First-principles data

## LaW2O7 in I4/mmm
r2SCAN meta-GGA results
energy of formation: -2.66 eV per atom

## LiIrCuZn3 in P3m1, (10-10) surface
r2SCAN meta-GGA results
surface energy: 1.22 J/m²

## CaSi2B2O8 in P-1
HSE06 hybrid DFT results
theoretical band gap: 8.03 eV

## HgZn3Te4 in I-42m
DD-r2SCANH with spin-orbit coupling results
excess of the least direct gap over the band gap by DD-r2SCANH: 0.00 eV

## TlGaO2 in R32
r2SCAN meta-GGA results
shear modulus: 23 GPa
Young's modulus: 62 GPa

## BaLu2O4 in Cmcm
r2SCAN meta-GGA results
energy of formation: -3.52 eV per atom

## Nb3WCrSiB2 in Fmm2
r2SCAN meta-GGA results
density: 9.06 g/cm³
energy above competing phases: 9 meV/atom
cohesive energy: 6.58 eV/atom
states at Fermi level: 0.38 per eV per atom

## LaN2 in C2/c
r2SCAN meta-GGA results
net moment: 0.00 μB per atom

## Ru2Nb3O10 in Pna21
r2SCAN meta-GGA results
energy of formation: -2.31 eV per atom

## Mg2GeSe3 in P-3m1
DD-r2SCANH with spin-orbit coupling results
theoretical band gap: 1.67 eV

## Nb2AuSi2Sb2 in P-4m2
r2SCAN meta-GGA results
volume: 19.7 Å³ per atom

## Nb2N3 in Pnma
r2SCAN meta-GGA results
bulk modulus: 327 GPa
lab value: bulk modulus 300 GPa (compression in a diamond anvil cell)